Calculated properties

We ran PBE+D2 on aluminium nitride in Fm-3m (-1.6% (111) biaxial strain) and found that its softest optical mode frequency at q = 0 (negative if unstable) is 495.1 1/cm.

We ran HSE on Pb2SeTe in Pmn2_1 and found that its theoretical smallest direct gap is 0.897 eV. Experimentally, PbSe0.5Te0.5 (alloy, Fm-3m) has a band gap of 0.3 eV (300 K, optical gap).

When α-cristobalite SiO2 in P41212 (+2% uniaxial strain along [110], other dimensions held) is calculated with GGA-PBE, the total energy per atom referenced to zero strain is 0.856 meV/atom and the uniaxial stress σ (positive in tension) is 1.169 GPa.

When MgAl2 in P-3m1 (with the lattice vectors of CdAl2) is calculated with r²SCAN (remark: without LO-TO splitting), the highest optical phonon frequency at Γ is 265 1/cm.

We ran HSE06@PBE on RbLiTa2O6 in Amm2 (with the lattice vectors of KLiTa2O6) and found that its theoretical Eg is 4.22 eV.

When Ta2WC3 in P-3m1 is calculated with r²SCAN, the atomic volume is 10.9 Å^3/atom.

When a sheet of CoCl2 (+4% uniaxial strain along a shortest lattice vector) is calculated with WC, the magnetic moment per atom is 1.00 μB/atom.

When iridium(IV) oxide in P4_2/mnm (-1.5% (001) biaxial strain) is calculated with PET-OMat-S (machine-learned potential), the total energy per atom referenced to zero strain is 6.524 meV/atom and the mean in-plane stress (negative in compression) is -6.587 GPa.

When La2InAl2Sb in Imm2 (-3% (001) biaxial strain) is calculated with PET-OMat-S (machine-learned potential), the total energy per atom referenced to zero strain is 13.24 meV/atom and the mean in-plane stress (negative in compression) is -2.736 GPa.

We ran LDA on Pb3S2Te in I4/mmm and found that its lattice parameter along the a axis is 4.290 Å, its unit-cell edge length c is 18.04 Å, its volumetric mass density is 8.136 g/cm³ and its average nearest-neighbour interatomic distance is 2.921 Å.

We ran r²SCAN on MgYGaSnN4 in Pm and found that its electron effective mass is 0.19 m_0.

We ran GW (G0W0@PBEsol) on ReO3-type tungstia and found that its theoretical Eg is 1.14 eV. Measurements on WO3 (P21/c) find a band gap of 2.76 eV.

We ran MACE-MPA-0 (machine-learned potential) on Sr3Mn2O5Br2 in I4/mmm (remark: doubtful: it relaxed to a cell whose proportions differ from the given one's by over 8%) and found that its atomic volume is 19.5 Å^3/atom.

When PbSi3C3Sn in P3m1 (+0.8% (0001) biaxial strain) is calculated with r²SCAN+rVV10, the lattice parameter along the a axis is 3.146 Å, the unit-cell edge length c is 14.29 Å, the volumetric mass density is 6.050 g/cm³, the average nearest-neighbour interatomic distance is 2.059 Å, the shortest center-to-vertex distance in the C coordination polyhedron is 1.903 Å and the maximum first-shell C–neighbour separation r_max is 1.912 Å.

When Al8P3As5 in Pm is calculated with LDA, the electron effective mass is 0.31 m_0.

We ran optB88-vdW on Sn3SiO8 in R-3 (+0.5% biaxial strain in the (0001) plane) and found that its electron effective mass is 0.12 m_0.

We ran HSE on a sheet of Zr2SSe3 and found that its theoretical Eg is 1.41 eV.

We ran GFN1-xTB (tight binding) on zincblende SnSi (-3% (111) biaxial strain) and found that its atomic volume is 26.5 Å^3/atom.

We ran LDA on La2FeAlO6 in P4/mmm and found that its ΔEf is -3.23 eV atom⁻¹.

We ran PET-OMAD-S+D3(BJ) (machine-learned potential) on W3MoS8 in Imm2 (+0.75% (010) biaxial strain) and found that its atomic volume is 16.7 Å^3/atom.

When LiLu4AlSe8 in F-43m (+2.4% biaxial strain in (110), no Poisson relaxation) is calculated with GGA-PBE, the theoretical Eg is 0.56 eV.

When Pb2Ge2Se3Te3 in Cm is calculated with PET-OMat-S (machine-learned potential), the atomic volume is 29.1 Å^3/atom.

We ran GGA-PBEsol on Na4BrCl3 in Pm-3m (+1.5% biaxial strain in the (001) plane) and found that its atomic volume is 23.5 Å^3/atom.

We ran HSE06@PBE on PF4Cl in P4/nmm and found that its theoretical smallest direct gap is 4.291 eV.